DFT results

h-O3W in P6/mmm, no. 191, biaxial ε_∥ = +1%, (11-20) plane by DFT-HSE06 -> cell volume per atom 15 Å³ per atom; vs expt.: unstrained O3W (P6/mmm): volume = 14.99 Å³/atom (diffraction)
WCu3Ni4 in I4/mmm by EAM (force field) -> cell volume per atom 12 Å³ per atom
tetragonal Ba2FeO6Ta in P4/mmm, no. 123, 67% unlike-species pairs, P4/mmm ordering by PET-OMat-S (machine-learned potential) (remark: not the ground state) -> cell volume per atom 14 Å³ per atom
tetragonal Ni9P2Zn in P4/mmm, no. 123 by DFT-r2SCAN -> cell volume per atom 11 Å³ per atom